compound & space group & system & theory & remark & result & experiment \\
\hline
TaNb$_3$C$_4$ & Pmmm & +3% uniaxial deformation along [001] & DFT (r2SCAN) & - & largest Nb–ligand distance in the first coordination shell 2.279 Å; average transverse strain -0.741 % & - \\
BAlPSb & Pmm2 & - & DFT (r2SCAN) & - & average DOS within approximately ±0.2 eV of the Fermi level 0.249 states/eV per atom; average Fermi velocity 5.350 10⁵ m/s & - \\
CdZn2S3 & Imm2 & - & HSE06@PBE & - & calculated minimum direct band gap 2.563 eV & - \\
Ce & P6$_3$/mmc & - & DFT-PBEsol & doubtful & crystal density 9.743 g cm⁻³; avg. NN distance r$_{NN}$ 3.121 Å; lattice parameter a 3.121 Å; d$_{min}$(Ce–any atom) 3.121 Å & Ce (Fm-3m): density 6.8 g/cm³ (288 to 293 K) \\
Ta & Im$\bar{3}$m & +1.5% biaxial strain in (001), no Poisson relaxation & DFT-PBEsol & - & calculated energy band gap 0.00 eV & unstrained Ta (Im-3m): band gap 0 eV (a metal, no gap) \\
rock-salt ZnTe & Fm-3m & - & DFT (LDA) & - & mean atomic volume 22.3 A^3/atom & ZnTe (F-43m): volume 28.08 Å³/atom (diffraction) \\
LiAgClBr & P4/mmm & -2.4% (100) biaxial strain & PBE+D3 & - & strain energy 4.647 meV atom⁻¹; average in-plane stress (tensile positive) -1.490 GPa & - \\
ZnAl2P2I2 & C2 & -2% biaxial strain in the (001) plane & DFT-PBE & - & calculated minimum direct band gap 1.745 eV & - \\